Computed values

Co$_2$AgS$_4$ (No. 227) | r2SCAN | a-axis lattice constant 9.699 Å | ρ 5.154 g/cm^3 | average nearest-neighbor distance ⟨d$_{NN}$⟩ 2.282 Å | d$_{min}$(S–first shell) 2.261 Å | longest S bond length in the first coordination shell 2.409 Å
V$_5$B$_6$ (No. 65) | r2SCAN | a-axis lattice constant 2.967 Å | length of lattice vector b 21.15 Å | length of lattice vector c 3.034 Å | ρ 5.576 g/cm^3 | average nearest-neighbor distance ⟨d$_{NN}$⟩ 1.974 Å; vs experimental value: a = 2.974 Å (quoted experiment, on the paper's own axes)
AgIn$_3$Sb$_3$ (No. 107), pressurized to 1.5 GPa | PBEsol | a-axis lattice constant 3.229 Å | length of lattice vector c 32.15 Å | ρ 8.103 g/cm^3 | average nearest-neighbor distance ⟨d$_{NN}$⟩ 3.113 Å | d$_{min}$(Ag–first shell) 2.948 Å | longest Ag bond length in the first coordination shell 3.229 Å
Tl$_2$SnF$_2$Cl$_4$ (No. 12), biaxially strained by -1% in the (001) plane | r2SCAN+rVV10 | a-axis lattice constant 8.923 Å | length of lattice vector b 9.751 Å | length of lattice vector c 6.651 Å | ρ 5.450 g/cm^3 | average nearest-neighbor distance ⟨d$_{NN}$⟩ 2.397 Å | d$_{min}$(Tl–first shell) 2.924 Å
AgInTeS (No. 24), uniaxial strain ∥ [100]: -1% | r2SCAN | a-axis lattice constant 6.022 Å | length of lattice vector b 6.349 Å | length of lattice vector c 12.08 Å | ρ 5.500 g/cm^3 | average nearest-neighbor distance ⟨d$_{NN}$⟩ 2.599 Å | d$_{min}$(Te–first shell) 2.776 Å
Eu2Ag11Cu (Pmc21) | PBE+U | a-axis lattice constant 5.731 Å | length of lattice vector b 11.26 Å | length of lattice vector c 9.063 Å
trirutile Ta$_2$VO$_6$ | r2SCAN (remark: not the ground state) | a-axis lattice constant 4.779 Å | length of lattice vector c 9.125 Å | ρ 8.108 g/cm^3 | average nearest-neighbor distance ⟨d$_{NN}$⟩ 1.999 Å | d$_{min}$(Ta–first shell) 1.980 Å | longest Ta bond length in the first coordination shell 2.006 Å; vs experimental value: a = 4.667, c = 9.129 Å (diffraction)
W2Mo2Se3Te5 (P3m1), -1.5% biaxial strain in the (0001) plane | r2SCAN+rVV10 | a-axis lattice constant 3.403 Å | length of lattice vector c 27.79 Å | ρ 8.547 g/cm^3 | average nearest-neighbor distance ⟨d$_{NN}$⟩ 2.625 Å | d$_{min}$(W–first shell) 2.546 Å | longest W bond length in the first coordination shell 2.712 Å
Fe2Co3 (P3m1), -1% uniaxial strain along [0001] | PBEsol | a-axis lattice constant 2.468 Å | length of lattice vector c 20.27 Å | ρ 8.964 g/cm^3 | average nearest-neighbor distance ⟨d$_{NN}$⟩ 2.444 Å | d$_{min}$(Fe–first shell) 2.468 Å | longest Fe bond length in the first coordination shell 2.559 Å
Fe11Si5 (Pm-3m) | r2SCAN | a-axis lattice constant 5.535 Å | ρ 7.389 g/cm^3 | average nearest-neighbor distance ⟨d$_{NN}$⟩ 2.383 Å
FeRh$_2$S$_4$ (No. 2), uniaxial strain ∥ [001]: +2% | PBEsol | a-axis lattice constant 3.408 Å | length of lattice vector b 5.986 Å | length of lattice vector c 6.118 Å | ρ 6.256 g/cm^3 | average nearest-neighbor distance ⟨d$_{NN}$⟩ 2.296 Å | d$_{min}$(S–first shell) 2.296 Å
cubic SrTiO$_3$ | PBEsol | a-axis lattice constant 3.891 Å | ρ 5.172 g/cm^3 | average nearest-neighbor distance ⟨d$_{NN}$⟩ 2.107 Å | d$_{min}$(Ti–first shell) 1.946 Å | longest Ti bond length in the first coordination shell 1.946 Å; vs experimental value: a = 3.905 Å (perovskite, 298 K), density 5.13 g/cm³ (specific gravity)
FeCoNi2B4 (Pm), -1.5% uniaxial strain along [100] | r2SCAN | a-axis lattice constant 3.832 Å | length of lattice vector b 2.996 Å | length of lattice vector c 5.368 Å | ρ 7.422 g/cm^3 | average nearest-neighbor distance ⟨d$_{NN}$⟩ 1.933 Å | d$_{min}$(Co–first shell) 2.087 Å
Y4SeS2 (R-3m) | r2SCAN | a-axis lattice constant 3.907 Å | length of lattice vector c 38.46 Å | ρ 4.887 g/cm^3 | average nearest-neighbor distance ⟨d$_{NN}$⟩ 2.755 Å
Sc$_2$Mn$_2$Ga$_2$C (No. 12), pressurized to 20 GPa | PBEsol | a-axis lattice constant 10.05 Å | length of lattice vector b 3.134 Å | length of lattice vector c 6.684 Å | ρ 6.574 g/cm^3 | average nearest-neighbor distance ⟨d$_{NN}$⟩ 2.069 Å | d$_{min}$(Mn–first shell) 1.779 Å
ordered RuAl$_{1.5}$Ga$_{0.5}$ (No. 5) | r2SCAN | a-axis lattice constant 4.702 Å | length of lattice vector b 8.017 Å | length of lattice vector c 4.962 Å | ρ 7.095 g/cm^3 | average nearest-neighbor distance ⟨d$_{NN}$⟩ 2.564 Å | ∠(a, c) of the conventional cell 118.0 °
Bi$_3$InS$_6$ (No. 160), pressurized to 1.5 GPa | r2SCAN+D3(BJ) | a-axis lattice constant 3.933 Å | length of lattice vector c 54.11 Å | ρ 6.420 g/cm^3 | average nearest-neighbor distance ⟨d$_{NN}$⟩ 2.704 Å | d$_{min}$(In–first shell) 2.543 Å | longest In bond length in the first coordination shell 2.824 Å
Ru$_4$IrCo (No. 156), uniaxial strain ∥ [11$\bar{2}$0]: -1.6% | PBEsol | a-axis lattice constant 2.677 Å | length of lattice vector c 12.60 Å | ρ 14.06 g/cm^3 | average nearest-neighbor distance ⟨d$_{NN}$⟩ 2.575 Å | d$_{min}$(Co–first shell) 2.520 Å | longest Co bond length in the first coordination shell 2.677 Å
In$_4$N$_3$P (No. 8) | r2SCAN | a-axis lattice constant 12.01 Å | length of lattice vector b 7.387 Å | length of lattice vector c 8.788 Å | ρ 6.194 g/cm^3 | average nearest-neighbor distance ⟨d$_{NN}$⟩ 2.219 Å | ∠(a, c) of the conventional cell 132.9 °
FeNi$_5$ (No. 123) | PBEsol | a-axis lattice constant 2.457 Å | length of lattice vector c 10.45 Å | ρ 9.195 g/cm^3 | average nearest-neighbor distance ⟨d$_{NN}$⟩ 2.449 Å | d$_{min}$(Ni–first shell) 2.441 Å | longest Ni bond length in the first coordination shell 2.472 Å
Ru$_2$CoAgAl$_6$ (No. 38) | r2SCAN | a-axis lattice constant 4.390 Å | length of lattice vector b 4.394 Å | length of lattice vector c 14.24 Å | ρ 6.415 g/cm^3 | average nearest-neighbor distance ⟨d$_{NN}$⟩ 2.542 Å | d$_{min}$(Ag–first shell) 2.581 Å
Zr$_2$HfPdSi$_4$ (No. 6), uniaxial strain ∥ [100]: +3.6% | r2SCAN | a-axis lattice constant 5.341 Å | length of lattice vector b 3.725 Å | length of lattice vector c 6.921 Å | ρ 7.005 g/cm^3 | average nearest-neighbor distance ⟨d$_{NN}$⟩ 2.569 Å | d$_{min}$(Zr–first shell) 2.711 Å
C12H12N2Te2 (P-1), at 8 GPa | r2SCAN+D3(BJ) | a-axis lattice constant 6.292 Å | length of lattice vector b 6.595 Å | length of lattice vector c 7.145 Å | ρ 3.043 g/cm^3 | average nearest-neighbor distance ⟨d$_{NN}$⟩ 1.209 Å | d$_{min}$(N–first shell) 1.330 Å
PdCo$_2$Sn$_4$ (No. 12), biaxially strained by -0.8% in the (100) plane | r2SCAN | a-axis lattice constant 12.64 Å | length of lattice vector b 4.082 Å | length of lattice vector c 5.120 Å | ρ 9.030 g/cm^3 | average nearest-neighbor distance ⟨d$_{NN}$⟩ 2.606 Å | d$_{min}$(Sn–first shell) 2.583 Å